First-principles data

At the PET-OMat-S (machine-learned potential) level, rocksalt BiSe shows a B_0 of 74 GPa.

At the PET-OMAD-S (machine-learned potential) level, MgZr2N3Br (space group P4/mmm, No. 123) (cell parameters taken from MgZr2N3I) shows a B_0 of 65 GPa.

According to PET-OMAD-S (machine-learned potential), PbSi3Ge4 (space group P3m1, No. 156) has a B_0 of 64 GPa.

At the GFN1-xTB (tight binding) level, AuCu6 (space group R-3m, No. 166) shows a B_0 of 79 GPa.

At the PBE level, half-Heusler CdCuSb (cell parameters taken from MgCuSb) (remark: doubtful) shows a B_0 of 92 GPa.

At the PBE level, Na2LiInP2 (space group P-4m2, No. 115) shows a B_0 of 38 GPa.

According to rSCAN, face-centered cubic Au has a B_0 of 156 GPa. Measurements on it find a bulk modulus of 169 GPa (298 K).

According to PET-OMat-S+D3(BJ) (machine-learned potential), GaScCl6 (space group R3, No. 146) has a B_0 of 17 GPa.

According to PET-OMAD-S (machine-learned potential), Al3AsSb2 (space group P3m1, No. 156) has a B_0 of 54 GPa.

At the MACE-MPA-0 (machine-learned potential) level, Ag2PdSn (space group F-43m) shows a B_0 of 88 GPa.

At the SevenNet-0 (machine-learned potential) level, KAuSeO6 (space group P312, No. 149) shows a B_0 of 52 GPa.

According to r²SCAN, Cd4Se3Te (space group Pmm2) has a B_0 of 49 GPa.

At the PBE level, NaCl-type ZrB (space group Fm-3m, No. 225) (cell parameters taken from ZrC) shows a B_0 of 250 GPa.

At the PBE level, In2GaAlO6 (space group R3, No. 146) shows a B_0 of 177 GPa.

At the SevenNet-l3i5 (machine-learned potential) level, TiNbN2 (space group P-6m2) shows a B_0 of 285 GPa.

According to GFN1-xTB (tight binding), SiC7 (space group P-43m, No. 215) has a B_0 of 393 GPa.

At the GFN1-xTB (tight binding) level, Ga2PAs (space group P3m1, No. 156) (cell parameters taken from In2PAs) shows a B_0 of 28 GPa.

According to PET-OMat-S (machine-learned potential), HfZrRuN3 (space group P21/m, No. 11) has a B_0 of 232 GPa.

According to SevenNet-l3i5 (machine-learned potential), Ba2AlTaO6 (space group Fm-3m, No. 225) has a B_0 of 164 GPa.

At the PET-OMat-S (machine-learned potential) level, CoNi3GeSi (space group P3m1, No. 156) shows a B_0 of 196 GPa.

At the GFN1-xTB (tight binding) level, CoNi3GeSi3 (space group Pm, No. 6) (remark: doubtful: it relaxed to a cell whose proportions differ from the given one's by over 8%) shows a B_0 of 108 GPa.

At the PET-OMat-S (machine-learned potential) level, Fe4Co3Pd (space group P4/mmm, No. 123) shows a B_0 of 172 GPa.

At the PET-OMat-S+D3(BJ) (machine-learned potential) level, Bi3Te2Se (space group P3m1, No. 156) shows a B_0 of 38 GPa.

According to r²SCAN, Ba2InSbO6 (space group P4/mmm, No. 123) has a B_0 of 139 GPa.

At the MACE-MPA-0 (machine-learned potential) level, RuIr2Co2 (space group I4/mmm, No. 139) shows a B_0 of 294 GPa.

According to PBEsol, TaNbN2 (space group P-6m2, No. 187) has a B_0 of 348 GPa.

According to MACE-MPA-0 (machine-learned potential), Ag9CuIn2Sn4 (space group Cm) has a B_0 of 59 GPa.

At the PBE level, VN (space group Fm-3m) shows a B_0 of 314 GPa. In the lab, VN (Fm-3m) shows a bulk modulus of 267.7 GPa (film, from elastic constants measured by line-focus acoustic microscopy).

According to PBEsol, α-quartz SiO2 (space group P3221, No. 154) has a B_0 of 32 GPa. Experimentally, it has a bulk modulus of 37 GPa (quartz, adiabatic).

According to PBE, LiZnPS4 (space group I-4, No. 82) (pressurized to 0.5 GPa) has a B_0 of 32 GPa.

According to MACE-MPA-0+D3(BJ) (machine-learned potential), Ge2S3Se (space group P3m1) has a B_0 of 48 GPa.

According to MACE-MPA-0 (machine-learned potential), CeNO4 (space group Cmcm, No. 63) has a B_0 of 48 GPa.